## W3MoS3Se5 [P3m1, no. 156], chlorine at the selenium position (site 4 of 5), 1 in 15
PBE+D3(BJ) results
a-axis lattice constant: 3.220 Å
c-axis length: 25.04 Å
average bond length at the dopant site (3 nearest neighbors): 2.483 Å
per-atom volume change ΔV/V0: -0.792 %

## tetragonal diiron arsenide
revTPSS results
electronic DOS in a window of about ±0.4 eV centered on the Fermi energy: 0.896 states/eV per atom
degree of spin polarisation around EF: -49.12 %
maximum atom-resolved spin moment: 2.606 μB
experiment: ordered moment 1.28 μB (for Fe, 290 K, Fe I site)

## Y2Al3N5 [R-3m, no. 166], neutral vacancy on the aluminum sublattice (site 1 of 2), 40-atom cell, from the pure elements
DFT (PBEsol) results
E_f: 8.10 eV

## cubic Li3Bi [Fm-3m], neutral Bi vacancy, 32-atom cell
WC results
remark: doubtful: the moment doesn't fit the electron count, so bands are partly filled on this k-mesh
net μ_spin per cell: 0.556 μB
maximum atom-resolved spin moment: 0.004 μB

## PtMoSe3Te [P3m1]
DFT (LDA) results
electronic DOS in a window of about ±0.4 eV centered on the Fermi energy: 0.479 states/eV per atom

## Li4CaCdGe2 [R-3m, no. 166], scandium at the calcium position, 1 in 4
DFT (PBE) results
energy of substitution: -0.06 eV

## InAl2As2Sb(1 0 0) surface [Imm2, no. 44], 6.3 Å film
DFT (PBEsol) results
average nearest-neighbor distance: 2.515 Å
z_max − z_min of the slab's atomic positions: 5.039 Å
shortest nearest-neighbor distance: 2.432 Å

## Fe2Co3(0 0 1) surface [I4/mmm, no. 139], 14.2 Å film
DFT (PBEsol) results
remark: doubtful: it includes the strain energy of another functional's geometry
γ_surf: 2.75 J m⁻²

## Sn3Si [P-4m2, no. 115]
DFT (PBEsol) results
bulk modulus B: 50 GPa

## orthorhombic NiGe [Pnma], (001) surface, 8.8 Å film
DFT (PBEsol) results
electronic DOS in a window of about ±0.2 eV centered on the Fermi energy: 0.513 states/eV per atom

## palladium (Pd), (0 0 1)-oriented surface, 5.9 Å film
EAM (force field) results
γ_surf: 1.62 J m⁻²
experiment: Pd (fcc, Fm-3m): mean surface energy 2.1 J/m²

## gallium monophosphide (GaP)
DFT (r2SCAN) results
cell volume per atom: 20.2 Å3/atom
experiment: volume 20.24 Å³/atom (diffraction)

## Si2CGe(11-20) surface [R3m, no. 160], 8.4 Å film
DFT (PBEsol) results
average nearest-neighbor distance: 2.018 Å
z_max − z_min of the slab's atomic positions: 8.270 Å
shortest nearest-neighbor distance: 1.831 Å

## FeB-type TiSi [Pnma], (001) surface, 9.9 Å film
DFT (r2SCAN) results
electronic DOS in a window of about ±0.2 eV centered on the Fermi energy: 0.769 states/eV per atom

## InAl4P3As2(11-20) surface [R3m, no. 160], 6.0 Å film
r2SCAN+rVV10 results
calculated E_gap: 0.70 eV

## NbSn2(0 1 0) surface [Fddd, no. 70], 9.9 Å film
PET-MAD-S 1.6 (machine-learned potential) results
γ_surf: 1.20 J m⁻²

## ZrSnS4 [P2/m, no. 10], free-standing 2D crystal, 3 layers
r2SCAN+rVV10 results
cleaving energy: 0.28 J m⁻²

## NbMoSe4 [P-6m2], neutral Nb vacancy, 24-atom cell
rev-vdW-DF2 results
mean radial shift ⟨Δr⟩ of the defect's first neighbours (negative if inward): 0.007 Å
maximum host-atom displacement: 0.075 Å

## In3As2Sb(11-20) surface [P3m1, no. 156], 6.6 Å film
MS2 results
calculated E_gap: 0.33 eV

## zinc monosulfide (ZnS) [P4_2/mnm, no. 136], (0 0 1)-oriented surface, 3.8 Å film
DFT (PBE) results
VBM depth below vacuum: 6.44 eV
experiment: ZnS (phase not stated): ionisation energy 7.5 eV

## AlGaTeSe, free-standing 2D crystal
DFT (LDA) results
remark: doubtful
VBM depth below vacuum: 5.20 eV

## NaLiTaNbO6 [R3, no. 146]
SevenNet-0 (machine-learned potential) results
Debye temperature (elastic): 347.6 K

## A15 V3Ir [Pm-3n], neutral V-on-Ir antisite, 32-atom cell, V-rich
DFT (PBEsol) results
E_f: -0.32 eV

## Sb2Se2Te [R-3m, no. 166], free-standing 2D crystal, 2 layers
PBE+D3 results
effective mass of electrons: 0.10 m0